rock-salt HfN (Fm-3m) by DFT (r2SCAN) -> bulk modulus B$_{0}$ 284 GPa; vs lab value: bulk modulus = 260 GPa
hexagonal Na$_{2}$ZnMnO$_{4}$ (P$\bar{6}$m2) by SevenNet-l3i5 (machine-learned potential) -> bulk modulus B$_{0}$ 60 GPa
monoclinic SnSiO$_{4}$ (P2) by MACE-MPA-0 (machine-learned potential) -> bulk modulus B$_{0}$ 35 GPa
zincblende aluminium phosphide (F$\bar{4}$3m) by AM05 -> bulk modulus B$_{0}$ 84 GPa; vs lab value: bulk modulus = 95 GPa